Simulation summary

compound & symmetry & system & functional & remark & result & experiment \\
\hline
TiAg5 & P4/mmm & - & PET-OMat-S (machine-learned potential) & without LO-TO splitting & ω_max(Γ) 206 cm^-1 & - \\
Sr2ZnO2ClBr & I4mm & - & MS1 & - & V/N 19.8 Å³/atom & - \\
Pb2Zn4S5Se & R3m & - & hybrid DFT (HSE06) & - & V/N 24.8 Å³/atom & - \\
ZnS (zinc monosulfide) & P63mc & external pressure of 10 GPa & DFT (r2SCAN) & without LO-TO splitting & ω_max(Γ) 389 cm^-1 & ZnS (F-43m) at ambient pressure: highest zone-centre phonon 278 cm⁻¹ (at 16 K, by Raman scattering) \\
Lu2SiO5 (lutetium monosilicate) & I41/amd & same cell size and shape as Sc2SiO5 & DFT (r2SCAN) & - & average distance from each atom to its closest neighbor 1.793 Å; average of the 6 shortest interatomic distances from the Lu site 2.131 Å & - \\
TiW2Co & Imm2 & - & hybrid DFT (HSE06) & - & magnetic moment 0.42 μ_B/atom & - \\
Ba2La2Te3S & Cm & - & DFT (r2SCAN) & - & density ρ 5.615 g/cm^3; average distance from each atom to its closest neighbor 3.169 Å; unit cell dimension a 15.74 Å; unit-cell parameter b 4.601 Å; unit cell dimension c 8.022 Å; conventional unit cell angle β 99.94 ° & - \\
Rb3Cr3Se2S4 & P1 & - & revTPSS & doubtful: it includes the strain energy of another functional's geometry & mixing enthalpy with respect to R3m RbCrSe2 and R3m RbCrS2 8.456 meV/atom & - \\
Al & R-3m & - & DFT (r2SCAN) & - & theoretical E_g 0.00 eV & Al (phase not stated): band gap 0 eV (a metal, no gap) \\
Pd4Al3Ga & Im-3m & - & DFT (PBEsol) & - & formation energy from the elements -0.82 eV/atom & - \\
rock-salt yttrium(III) nitride & Fm-3m & (001) plane strained biaxially by +1% & DFT (PBEsol) & - & ΔE vs. the undeformed cell 3.369 meV/atom; mean in-plane stress σ_∥ (positive = tensile) 3.674 GPa & - \\
BeZnSi2Bi4 & I-4 & - & N12 & - & V/N 28.7 Å³/atom & - \\